Computed values

Crystal  Symmetry  System  Functional  Calculated band gap [eV]  experiment
Ga₃PSb₂  P3m1, #156  -  LDA  0.00  -
ordered Hf₀.₅Zr₀.₅Se₅  -  nanosheet  r²SCAN+SOC  0.16  -
HgSO₄ (mercuric sulfate)  F4̄3m, #216  -  r²SCANh  3.00  HgSO4 (Pmn21): band gap = 4.13 eV (298 K, UV-Vis-NIR transmittance)
Pb2TiSnO6  P4/mmm  -  WC  1.82  -
BiVN2Br2  Amm2  -  PBE+D3(BJ)  0.00  -
Zn2STe  P3m1  -  GGA-PBE  0.23  ZnS0.5Te0.5 (alloy): band gap = 2.36 eV
Si₂CGe  I4̄2d, #122  +2% biaxial strain parallel to (001), zero out-of-plane strain  GLLB-SC  0.82  -
ordered K₀.₅Rb₀.₅H  P4/mmm, #123  -  GW (G0W0@PBE)  4.49  -
V  Im-3m  at 10 GPa  PW91  0.00  V (Im-3m) at ambient pressure: band gap = 0 eV (a metal, no gap)
ordered Sc₀.₇₅Al₀.₂₅N  Cmmm, #65  ε_biax = +0.8% in the (001) plane  HSEsol  1.27  -
Ba₂HgB₂O₆  R3̄m, #166  at a pressure of 12 GPa  HSE06@PBE  3.62  -
RuCo₂  P3̄m1, #164  -  AM05  0.00  -
CdSn₅S₆  Pm, #6  +1.5% biaxial strain parallel to (010), zero out-of-plane strain  r²SCAN+rVV10  0.76  -
rock-salt PbTe  Fm-3m  -  GW (G0W0@LDA)  1.06  band gap = 0.32 eV (rock salt, 300 K, earlier experiment)
SrBaZr₂O₆  P4/mmm, #123  [100] axis strained uniaxially by -0.75%  SCAN  3.77  -
HfGeSi₂N₄O₂  P1, #1  -  LDA+U  3.45  -
ZrSiO₄ (zirconium silicate)  Cmmm, #65  at the lattice parameters of TiSiO₄  HSE03  2.59  unstrained ZrSiO4 (body-centred tetragonal, I41/amd): band gap = 6.5 eV (approximate)
MnSeO₄ (manganese selenate)  Cmcm, #63  ferromagnetically ordered  LDA+U  0.87  -
Hf₂GeSiO₈  Cmm2, #35  -  GGA-PBEsol  2.76  -
BaWSb₂  I4/mmm, #139  -  GGA-PBE  0.00  -
K₂SnBr₆ (potassium hexabromostannate)  P2₁/c, #14  -  HSE06@PBE  2.86  -
WS₂ (tungsten disulfide)  P6₃/mmc, #194  -  PBE0@PBE  2.00  band gap = 1.35 eV (indirect)
BaCdSn₂  Amm2, #38  -  GGA-PBEsol  0.00  -
ordered Sc₀.₅In₀.₅N  R3̄m, #166  -  GW (G0W0@PBE)  3.00  -
MgZn4CdO6  P3m1  +0.8% biaxial strain in the (0001) plane  HSE06@PBE  1.90  -
Ga3AlSb4  R3m  -  GGA-PBE  0.00  -
MoVN₂  Pmm2, #25  -  r²SCAN  0.00  -
W3MoSe8  Pmm2  -  HSE  1.43  -
InGa2N3  P3m1  -2.4% uniaxial strain along [1-100]  HSE06@PBE  1.46  -
YSc₂Ga₂N₅  R3̄m, #166  at the lattice parameters of YSc₂In₂N₅  GGA-PBE  1.08  -
ScTiN₂  P4mm, #99  -  GGA-PBEsol  0.00  -
InAlO3  R32  R32 order with 12% unlike pairs  HSEsol  3.66  -